First-principles data

r2SCAN gives neutral W on the Mo site (site 2 of 5) in Mo11W in Immm (24 atoms per supercell) a density of states within about 0.4 eV of the Fermi level of 0.579 states/eV per atom. HSE06 gives the (110) surface of TaWMo in I4mm (13.5 Å film) a computed band gap of 0.00 eV. PET-MAD-S 1.6 (machine-learned potential) predicts that ZnV2N (10-10) in P6_3/mmc (9.9 Å thin film) has a surface energy of 2.58 J/m2. HSE06 predicts that a Mg substitutional on Zn in beta-MoZnO4 (1 in every 8 substituted) has a computed widest gap near the Fermi level of 3.765 eV and a computed gap between filled and empty levels of 3.765 eV. Measurements on undoped MoZnO4 (wolframite, P2/c) find a band gap of 3.22 eV. PBEsol predicts that the neutral H interstitial in Ag6TeO8 in R-3 (pure-element reservoirs, 30-atom supercell) has a formation energy of -0.40 eV. SevenNet-l3i5+D3(BJ) (machine-learned potential) gives a neutral Cu interstitial in Bi3SbS3Te3 in Cm (30-atom cell, from the pure elements) a formation energy of 0.75 eV. PBEsol gives neutral Al on the B site (next to 1 P) in Al3B2P3As2 in R3m (pure-element reservoirs, 70-atom supercell) a formation energy of -0.96 eV. r2SCAN+rVV10 predicts that neutral Ru on the Mn site in RuMn2C6N6 in P-31m (pure-element reservoirs, 30-atom supercell) (remark: doubtful: it includes the strain energy of another functional's geometry) has a formation energy of 3.41 eV. r2SCAN predicts that the (101) surface of Hg2SiS4 in I-42m (15.1 Å film) has an ionization energy of 6.45 eV. LDA gives the neutral Mg vacancy (next to 3 S and 1 Se) in Zn4Mg3S2Se5 in R3m (42 atoms per supercell) a net spin moment of the cell of 0.000 μB and a largest spin moment on one atom of 0.000 μB. r2SCAN gives InPd4Sc2Y in R-3m a lattice constant a of 4.715 Å and a lattice constant c of 23.13 Å. r2SCAN+D3(BJ)-ATM+SOC gives V5P3 in P63/mcm a density of states within about 0.4 eV of the Fermi level of 0.823 states/eV per atom. rVV10 predicts that SnHfS4 in C2/c has a lowest optical phonon at the zone centre (negative if imaginary) of 35.79 cm⁻¹. PBEsol gives ordered Cd0.5Hg0.5S (11-20) in R3m (6.2 Å thin film) a surface energy of 0.36 J/m2. LDA gives a thin (10-10)-oriented layer of MgSr5 (approximately 12 Å in thickness, {11-20}-oriented in the parent hexagonal frame, cadmium in place of the outermost strontium) (remark: doubtful) a density of states within about 0.2 eV of the Fermi level of 0.861 states/eV per atom. HSE06 gives Cu2Ni7 (11-20) in P-31m (8.5 Å thin film) (remark: doubtful: it includes the strain energy of another functional's geometry) a surface energy of 1.33 J/m2. WC gives a Si substitutional on P (site 1 of 3) in Ga2In2P3Sb in P3m1 (1 in every 12 substituted) (remark: doubtful: it includes the strain energy of another functional's geometry) a substitution energy of 1.18 eV. HSE06 gives the neutral As vacancy (site 2 of 3) in Al6GaAs7 in R3 (56 atoms per supercell) a mean outward shift of the defect site's first shell of neighbours of -0.217 Å and a largest shift of a host atom of 0.242 Å. r2SCAN+D3(BJ) gives a neutral Pb self-interstitial in PbBrI in R-3m (pure-element reservoirs, 24-atom supercell) a formation energy of 1.70 eV. r2SCAN gives Ir3Hf in Pm-3m a shear modulus (Hill average) of 169.7 GPa, a Young's modulus (Hill average) of 428.4 GPa, a Poisson's ratio (Hill average) of 0.262, a longitudinal speed of sound in a polycrystal of 5.070 km/s, a transverse speed of sound in a polycrystal of 2.880 km/s and an elastic Debye temperature of 383.8 K. r2SCAN+rVV10 gives MgTe in Fm-3m a volume of 26.0 Å³/atom. In experiments on MgTe (P63mc), the volume is 32.42 Å³/atom (diffraction). HSE12s gives TaFeSr2O6 in Fm-3m (remark: not the ground state) a computed widest gap near the Fermi level of 3.626 eV, a computed gap between filled and empty levels of 3.626 eV and a largest spin moment on one atom of 4.341 μB. Experiment gives TaFeSr2O6 (alloy, Pnma) a band gap of 2.08 eV (nanostructure, diffuse reflectance). AM05 gives a Pb substitutional on Al in AlAgGeO4 in I-4 (1 in every 5 substituted) a net spin moment of the cell of 0.924 μB and a largest spin moment on one atom of 0.138 μB. HSE06 gives the neutral Ag vacancy in Ag3AuBa8 in R-3m (pure-element reservoirs, 24-atom supercell) (remark: doubtful: it includes the strain energy of another functional's geometry) a formation energy of 0.30 eV. LDA gives an Ir substitutional on Co in Al5CoSc3 in Amm2 (1 in every 4 substituted) (remark: doubtful: it includes the strain energy of another functional's geometry) a substitution energy of -1.07 eV. r2SCAN gives a thin (100)-oriented layer of Al3MoTi2 (roughly 8 angstroms thick, using the ordered phase's crystallographic axes, outermost aluminum atoms replaced by silicon) a work function of 3.69 eV. PBEsol gives the (010) surface of TaVWSi6 in Fmm2 (11.9 Å film) a surface energy of 2.37 J/m2. PET-OMat-S (machine-learned potential) predicts that AlPd4Sc5 (110) in P4/mmm (9.3 Å thin film) has a surface energy of 1.14 J/m2. PBEsol predicts that an Al substitutional on Zn (site 4 of 5) in Zn5MgS3Se3 in Cm (1 in every 15 substituted) (remark: doubtful) has a substitution energy of 1.02 eV. HSEsol predicts that RuHfSi in Pnma has a density of states within about 0.4 eV of the Fermi level of 0.196 states/eV per atom. HSE06 gives a neutral Ti-on-Pd antisite in TiPtPd in Pnma (24-atom cell) a density of states within about 0.4 eV of the Fermi level of 0.437 states/eV per atom. r2SCAN gives Cd2Ba2Se3SO16 in P1 a density of 4.921 g/cm³, a mean distance to the nearest neighbour of 1.779 Å, a lattice constant a of 5.129 Å, a lattice constant b of 8.135 Å, a lattice constant c of 8.894 Å and a mean distance from S to its 4 nearest neighbours of 1.481 Å.